r2SCAN+rVV10 with independent particles and HSE06's gap, where absorption reaches 1 per μm predicts that CaAuCl3 (P2/m) (gap: HSE06, wavelength: 589, thickness: 500) (remark: by direct transitions alone, 0.58 eV above the indirect gap) has an optical absorption edge taken at α = 1 μm⁻¹ of 5.32 eV.

r²SCAN gives Pd3In (Pm-3m) a solar absorptance αs (flat surface) of 36 %, a plasmonic quality factor −ε1/ε2 at 532 nm of 0.68, a spectral reflectance at 532 nm of 66 %, a T_vis (daylight, 10 nm thick film) of 21 % and a difference in reflectivity between polarization directions at a wavelength of 532 nm of 0 points.

GGA-PBEsol predicts that LiZnGe (P4/nmm) has a density of 4.92 g/cm3 and a Fermi-level density of states of 0.24 per eV per atom.

r2SCAN, from the Fermi surface predicts that ZrCl (R-3m) has a direction-averaged plasma frequency of 0.97 eV.

r2SCAN, averaged at 300 K predicts that lithium niobite (LiNbO2) has an avg. mh* of 0.72 m₀.

HSE predicts that RbAgTe (P4/nmm) has a theoretical Eg^dir of 1.67 eV.

derived from perturbation theory for the dielectric response (r2SCAN) predicts that InGaS2 (P-1) has a Δn (in-plane) of 0.354.

r²SCAN predicts that NaBF4 (I4_1/a) has a high-frequency relative permittivity of 1.82, a wavenumber of the softest optical phonon of 102 1/cm, a highest Γ-point phonon frequency including LO–TO splitting of 1174 1/cm and a Pekar factor 1/ε∞ − 1/ε_0 of 0.382.

r²SCAN gives AlTaO4 (P-42_1m) a high-frequency relative permittivity of 4.33, a frequency of the lowest-lying optic mode at the zone centre of 129 1/cm, a highest Γ-point phonon frequency including LO–TO splitting of 894 1/cm and an average frequency ω_avg of the polar lattice vibrations of 190 1/cm.

PBE0 gives RbF3 (R-3m) a V/N of 17.5 Å³/atom.

r²SCAN predicts that Zr6CoSb2 (P-62m) has a Drude plasma frequency calculated with r2SCAN of 3.21 eV, a 300 K resistivity of 8-nm-wide square nanowires calculated with the r²SCAN functional of 30.7 μΩ-cm, a ρph(77 K) from Ziman's formula with r2SCAN of 9.84 μΩ-cm, a phonon-limited temperature coefficient of resistivity α (r2SCAN, 300 K) of 0.36 % per K, an electron transport lifetime τtr at 300 K (Drude model, r2SCAN) of 8.3 fs and a maximum-to-minimum directional resistivity ratio from the r²SCAN functional of 5.05.

r2SCAN+rVV10 predicts that CaCdSb2 (P2_1/m) has a formation enthalpy of -0.62 eV atom⁻¹.

HSE06+D3 predicts that BeMoSe2S (P3m1) has a theoretical E_gap of 1.22 eV.

r2SCAN+U predicts that Li3NiMnO5 (C2/m) has a formation enthalpy of -1.91 eV atom⁻¹.

r²SCAN predicts that RaTiN2 (P4/nmm) has a formation enthalpy of -1.39 eV atom⁻¹.

HSE gives SmAsO4 (I41/a) (remark: 4f levels left out) a theoretical E_gap of 6.36 eV.

linear response in PBEsol gives CaZrTcH6 (F-43m) a λep of 1.00.

r2SCAN with independent particles and HSE06's gap, at long wavelengths gives GaF3 (R-3c) (gap: HSE06, wavelength: 589, thickness: 500) a static refractive index in the independent-particle approximation of 1.46 and an independent-particle birefringence Δn in the long-wavelength limit of 0.001. Experimentally, it has a refractive index of 1.438 (at 589 nm).

r²SCAN predicts that Cs2BeH4 (C2/m) has an ε_elec from r2SCAN of 2.97.

r2SCAN+rVV10 predicts that Sr2AtBrF2 (P4mm) has a theoretical E_gap of 4.22 eV.

phonons alone in PBEsol, at 300 K gives Zr4CON2 (I4/mmm) an electron mean free path λ (300 K) of 6.6 nm.

GGA-PBEsol gives LaYS2 (R-3m) a ρph(300 K) along the most conductive axis of 14.56 μΩ-cm, a resistivity anisotropy ρ_max/ρ_min of 1.07 and a line resistivity at 8 nm linewidth and 300 K (square cross-section) of 28.6 μΩ-cm.

r²SCAN gives ordered CuSe0.5S0.5 (P3m1) a decomposition energy (negative if stable) of 35 meV/atom and a Fermi-level density of states of 0.74 per eV per atom.

GGA-PBEsol gives CaCo2Si2 (I4/mmm) a V/N of 14.5 Å³/atom.

HSE gives CaGe2O5 (P-1) a theoretical Eg^dir of 4.66 eV.

r²SCAN gives ε-Cu3Sb a V/N of 14.6 Å³/atom.

HSE gives CsGaO2 (I-42d) a theoretical Eg^dir of 5.05 eV.

r²SCAN gives V5CN4 (P-6m2) a V/N of 8.6 Å³/atom.

HSE predicts that CaCdSn2O6 (R3) has a V/N of 13.0 Å³/atom.

Boltzmann equation in PET-MAD, on a structure that the potential relaxed and DFT didn't predicts that Sr3GaN3 (P6_3/m) (temperature: 300) has a mean LTC at 300 K (phonon Boltzmann equation, machine-learned force field) of 5.35 W m-1 K-1, a BTE-calculated κ_latt in the direction of easiest heat flow at 300 K (ML interatomic potential) of 6.88 W m-1 K-1, a LTC in the most thermally resistive direction at 300 K from the phonon Boltzmann equation with MLIP force constants of 4.58 W m-1 K-1, an anisotropy factor κ_lat(max)/κ_lat(min) at T = 300 K from the BTE with MLIP force constants of 1.50, a mean lattice contribution to the thermal conductivity at 300 K with all elements monoisotopic (Boltzmann equation, machine-learnt potential) of 5.38 W m-1 K-1 and an average fractional linewidth Γ/ω at T = 300 K from the phonon BTE with an ML potential of 2.0 %.

r2SCAN+rVV10 gives KBr (Pm-3m) a V/N of 30.4 Å³/atom. When KBr (Fm-3m) is measured, the volume is 35.94 Å³/atom (diffraction).

r²SCAN gives ZrGeSb (Pnma) a width of the energy window where the principal components of Re ε differ in sign of 0.00 eV, a chroma C* of 5, a L* value of 74, an a* (CIE 1976 L*a*b*) of -1, a b* of -5 and a lowest plasma energy Ep over electric-field directions of 2.13 eV.